Simulation summary

## Cu₂Co (C2/m, no. 12)
PBE results
energy of formation: 0.2 eV/atom

## MnSrF₄ (I4/mcm, no. 140)
PBE results
energy of formation: -3.1 eV/atom

## SbB₇N₈ (Cmm2, no. 35)
SevenNet-0 (machine-learned potential) results
remark: doubtful: it includes the strain energy of another functional's geometry
energy of formation: -0.7 eV/atom

## ordered W₀.₅Mo₀.₅OS (P-6m2, no. 187)
PBE+D3(BJ) results
energy of formation: -1.3 eV/atom

## Mo₂CuCo (P4/mmm, no. 123)
PBE results
remark: doubtful: it includes the strain energy of another functional's geometry
energy of formation: 0.2 eV/atom

## BAlAs₂ (P3m1, no. 156)
PBEsol results
energy of formation: 0.0 eV/atom

## Cd₄PdGd (Cmcm, no. 63)
PBE+U results
energy of formation: -0.3 eV/atom

## double perovskite LaNaCs₂Cl₆
PET-MAD-S 1.6 (machine-learned potential) results
energy of formation: -2.5 eV/atom
experiment: formation enthalpy = -2391 kJ/mol (ideal cryolite (elpasolite), cubic, single crystal, 298 K, solution calorimetry with thermochemical cycle)

## CuTa (P-6m2, no. 187)
PBEsol results
energy of formation: 0.3 eV/atom

## BaSrCrO4 (Pna21)
PBE+U results
energy of formation: -2.7 eV/atom

## Fe3NiB2 (Fmm2)
PBEsol results
energy of formation: -0.3 eV/atom

## MoW₂NbSe₈ (P3m1, no. 156)
PBE+D3(BJ) results
energy of formation: -0.7 eV/atom

## ordered Mg₀.₅Zn₀.₅CuO₂ (Pm, no. 6)
vdW-DF results
remark: doubtful: it includes the strain energy of another functional's geometry
energy of formation: -1.3 eV/atom

## ordered W₀.₅Mo₀.₅S₁.₂₅Se₀.₇₅ (P3m1, no. 156)
rev-vdW-DF2 results
remark: doubtful: it includes the strain energy of another functional's geometry
energy of formation: -0.8 eV/atom

## In2GaAlS6 (P-6m2)
r2SCAN results
remark: doubtful: it includes the strain energy of another functional's geometry
energy of formation: -0.8 eV/atom

## β-MoB₂
SCAN results
remark: doubtful: it includes the strain energy of another functional's geometry
energy of formation: -0.4 eV/atom
experiment: MoB2 (phase not stated): formation enthalpy = -23 kcal/mol (298 K)

## LiNbO2 (P3m1)
SevenNet-l3i5 (machine-learned potential) results
energy of formation: -2.1 eV/atom

## InAg₂ (P6₃/mmc, no. 194)
WC results
energy of formation: 0.0 eV/atom

## TaNb2VN4 (R3m)
PET-OMat-S (machine-learned potential) results
energy of formation: -1.0 eV/atom

## MnGe₂ (Fmmm, no. 69)
PBEsol results
remark: not the ground state
energy of formation: -0.1 eV/atom

## Mg₂Ag₂CO (R3m, no. 160)
PBE results
energy of formation: 0.0 eV/atom

## Os2BSb (P21)
PBE results
energy of formation: 0.4 eV/atom

## cubic PbTiO3 (Pm-3m), started as Pmmm
r2SCAN results
energy of formation: -2.6 eV/atom
experiment: PbTiO3 (macedonite, P4mm): formation enthalpy = -1198.7 kJ/mol (298.15 K)

## Al₃Ga₂InP₆ (Pm, no. 6)
PBEsol results
energy of formation: -0.4 eV/atom